DFT results

* MgZnO2 [Pmc21], -0.8% uniaxial strain along [100]: r²SCAN volume 11.8 Å³/atom
* SiGe [C2/c]: GGA-PBEsol volume 21.4 Å³/atom
* Bi₅SbSe₆ [P3m1]: GFN1-xTB (tight binding) volume 26.6 Å³/atom
* HgS [P3121], at 4 GPa: LAK volume 21.9 Å³/atom; vs experiment: HgS (P3221) at ambient pressure: volume = 23.55 Å³/atom (diffraction)
* SnSi3Ge4 [Cm], -0.8% biaxial strain in the (001) plane: PET-MAD-S 1.6 (machine-learned potential) volume 22.8 Å³/atom
* InAuCs₂Br₆ [Pmn2₁]: GGA-PBE volume 38.6 Å³/atom
* Cs6OCl4 [R-3c], +2% biaxial strain in the (0001) plane: PET-OMat-S+D3(BJ) (machine-learned potential) volume 39.8 Å³/atom; vs experiment: unstrained Cs6OCl4 (R-3c): volume = 38.18 Å³/atom (diffraction)
* AlTiBi₂O₆ [I4/m], at a pressure of 6 GPa: PET-OMAD-S (machine-learned potential) volume 11.0 Å³/atom
* MnBO₃ [R3̄]: MACE-MPA-0 (machine-learned potential) volume 9.5 Å³/atom
* LN-type zinc metatitanate: GGA-PBEsol volume 10.2 Å³/atom
* BaTiO₃ (barium metatitanate) [Amm2]: rigid-ion Morse (force field) (remark: doubtful) volume 12.8 Å³/atom; vs experiment: volume = 12.85 Å³/atom (diffraction)
* Ga₃PAsSb [P3m1]: GGA-PBE volume 25.0 Å³/atom
* In4BP5 [Cm]: GGA-PBE volume 22.9 Å³/atom
* InGa3P3Sb [Pmm2], -1.2% uniaxial strain along [100]: GGA-PBE volume 24.0 Å³/atom
* In₅P₂Sb₃ [Imm2], uniaxial strain ∥ [010]: +1%: r²SCAN volume 31.2 Å³/atom
* GaInSeTe [Ima2]: PET-OMat-S (machine-learned potential) volume 29.6 Å³/atom